DFT results

| Formula | Symmetry | Case | Functional | Average volume per atom [Å³/atom] | lab value |
|---|---|---|---|---|---|
| ferroelectric LiNbO3 | R3c | +3% biaxial strain in the (0001) plane | DFT (LDA) | 10.6 | unstrained LiNbO3 (R3c): volume 10.61 Å³/atom (293 K, diffraction) |
| Cd2SeS | Pmn21 | +1% biaxial strain in the (001) plane | revPBE | 28.4 | - |
| AgCu2In | F-43m | - | PET-MAD-S 1.6 (machine-learned potential) | 15.4 | - |
| ordered Si0.5Ge0.5 | P21/m | -1.2% biaxial strain in the (001) plane | Tersoff (force field) | 20.9 | - |
| ordered In0.75Ga0.25Se0.75S0.25 | P3m1 | at 8 GPa | PBEsol+D3 | 23.0 | - |
| HfNbC2 | P4/mmm | - | PET-OMAD-S (machine-learned potential) | 11.6 | - |
| SbGaP2 | P-4m2 | - | PBEsol+D3 | 24.0 | - |
| hcp Au | P63/mmc | +1.6% biaxial strain in the (11-20) plane | PET-OMat-S (machine-learned potential) | 18.1 | unstrained Au (P63/mmc): volume 17.77 Å³/atom (diffraction) |
| MoSTe | R3m | - | rVV10 | 22.0 | - |
| PtNi3Al4 | P4/mmm | -1% biaxial strain in the (100) plane | PET-OMat-S (machine-learned potential) | 12.7 | - |
| SnGeSiN4 | I212121 | - | DFT-PBEsol | 11.8 | - |
| InGaSe2 | P-6m2 | - | optB88-vdW | 28.3 | - |
| CrMoO6 | P4/mmm | - | DFT (LDA) | 12.4 | - |
| ordered Mg0.5Cd0.5GeO3 | R3 | - | PET-MAD-S 1.6 (machine-learned potential) | 10.5 | - |
| Mg2Zn3O5 | R-3m | at 6 GPa | rigid-ion Morse (force field) | 9.0 | - |
| ordered CdTe0.5Se0.5 | Cm | - | PET-MAD-S 1.6 (machine-learned potential) | 32.0 | - |
| WTi2ReS8 | P-6m2 | - | PBE+D3(BJ) | 17.6 | - |
| Si3C | R3m | -3% uniaxial strain along [1-100] | Tersoff (force field) | 14.2 | - |
| RbBiO3 | Pm-3m | - | DFT (r2SCAN) | 15.5 | - |
| WGeSi | Amm2 | - | DFT (r2SCAN) | 14.2 | - |
| MoNb2CN2 | P-6m2 | - | DFT (LDA) | 10.5 | - |
| CuS2 | Pa-3 | - | DFT-PBEsol | 15.5 | volume 16.17 Å³/atom (diffraction) |
| B2 FeAl | - | - | DFT-PBE | 11.9 | volume 12.32 Å³/atom (diffraction) |
| BaAl2TiO6 | P4/mmm | - | vdW-DF-C09 | 10.4 | - |
| HfTi2VO8 | P2 | +1.6% biaxial strain in the (010) plane | MACE-MPA-0 (machine-learned potential) | 11.2 | - |
| Sn2NCl | P-4m2 | - | DFT-PBEsol | 21.0 | - |
| ordered HgS0.5Te0.5 | P3m1 | - | Stillinger-Weber (force field) | 29.0 | - |
| HfWO5 | Pmn21 | -1% uniaxial strain along [100] | RPBE | 14.8 | - |
| HAlO2 | Pmn21 | - | WC | 7.0 | volume 7.05 Å³/atom (diffraction) |
| Ir2CoNiAl4 | P4/mmm | - | DFT-PBEsol | 12.6 | - |
| B4P2AsSb | R3m | - | DFT-PBE | 13.9 | - |
| Cd2SnGeO6 | R3 | - | DFT-PBE | 11.9 | - |